First-principles data

## Co5S4Br2 (P-3m1)
r2SCAN+rVV10 results
volume: 19 Å³/atom

## La3CuSnS7 (lanthanum copper tin sulfide) (P63)
r2SCANh results
volume: 24 Å³/atom

## Ti2FeAu2 intermetallic (I4/mmm)
r²SCAN results
density: 11.53 g/cm³
energy above competing phases: 46 meV/atom
cohesive energy: 4.53 eV/atom
states at Fermi level: 0.60 per eV per atom

## H7P3O5Cl2 (P1)
r2SCAN+D4 results
formation energy: -1.0 eV/atom

## Ba2CdS3 (barium cadmium sulfide) (Pnma)
r2SCANh results
volume: 28 Å³/atom
measured: volume = 27.77 Å³/atom (diffraction)

## CsBa2Ta3O10 (cesium barium tantalum oxide) (P4/mmm)
HSE06 results
volume: 16 Å³/atom

## cubic BaZrO3 (Pm-3m)
HSE06 results
computed least direct gap: 4.98 eV
density: 6.23 g/cm³
energy above competing phases: -48 meV/atom
measured: smallest direct gap = 4.89 eV (cubic perovskite, UV-visible transmittance), density = 6.26 g/cm³ (cubic, theoretical (X-ray) density)

## Cu2SiS3 (Imm2)
r²SCAN results
volume: 17 Å³/atom

## ThMnSi3 (thorium manganese silicide) (I4mm)
r²SCAN results
magnetic moment: 0.2 μB/atom

## K3NiO2(O2)2 (P-1)
r²SCAN results
largest atomic moment: 0.71 μB
magnetisation: 0.00 T
lead of parallel spins over the best other order: -7 meV per magnetic atom

## TbPtIn intermetallic (P-62m)
GGA-PBE results
shear modulus: 31.7 GPa
Young's modulus: 86 GPa

## RbLaHf2O6 (rubidium lanthanum hafnium oxide) (I-42m)
r²SCAN results
formation energy: -3.5 eV/atom